Simulation summary

Compound  Symmetry  experiment  Theory  Average volume per atom [A^3/atom]
NbSbO4  Pna21  volume 13.47 Å³/atom (diffraction)  PBEsol  13.4
RbSnAs  P63mc  -  r²SCAN  33.7
RbKTe2  Pmc21  -  r2SCAN+rVV10  36.7
CaBiI  P21/m  -  r2SCAN+rVV10  32.5
KUO2(BO3)  P1  -  r2SCAN+rVV10  15.2
SrSnGeSe4  Ama2  -  r2SCAN+rVV10  27.8
TiCrB4  Immm  -  r²SCAN  8.2
cubic CsLiMoO4  -  -  r²SCAN  22.3
rutile NiF2  P42/mnm  volume 11.11 Å³/atom (diffraction)  r2SCAN+U  11.2
ZrSe2  R-3m  -  HSE06+D3  24.6
LuInSn2  P4/mmm  -  r2SCAN+rVV10  24.3
HgCr2O4  Fd-3m  volume 11.53 Å³/atom (293 K, diffraction)  HSE06  11.6
In3Sb2Te3  R-3m  -  r2SCAN+rVV10  29.2
PdAu2  Cmcm  -  r²SCAN  16.6
Y3Sn2Ge3  Cmcm  -  r2SCAN+rVV10  23.3
NiBi6Br  Cm  -  r²SCAN  32.7
GeOF2  Cc  -  rev-vdW-DF2  11.9
Sn4Se3I2  P-3m1  -  r2SCAN+rVV10  31.1
Cs5Ag3Cl4  P-3m1  -  vdW-DF3-opt2  37.7
ThPo  Pm-3m  -  r2SCAN+rVV10  30.4
LiBeSb  F-43m  LiBeSb (P63mc): volume 16.78 Å³/atom (diffraction)  r²SCAN  17.0
ThPCl  P4/nmm  -  r²SCAN  28.6
InS  P63/mmc  InS (Pnnm): volume 23.29 Å³/atom (diffraction)  r²SCAN  27.5
ScMoC2  R-3m  -  r²SCAN  11.1
LiMnS2  I41/amd  -  r²SCAN  16.1
LaZrN2  P63/mmc  -  r2SCAN+rVV10  14.4
Cs2PtH6  Fm-3m  -  r2SCAN+rVV10  19.4
TiPd3Cd2H  P4/mmm  -  PBEsol  14.0
Mg2CuZn3  P63/mmc  -  r²SCAN  15.4
Ra2AuBi  Fm-3m  -  r2SCAN+rVV10  38.2
Rb2Ag3P2  P3m1  -  r²SCAN  29.3
SrAu4As2  R-3m  -  r²SCAN  21.1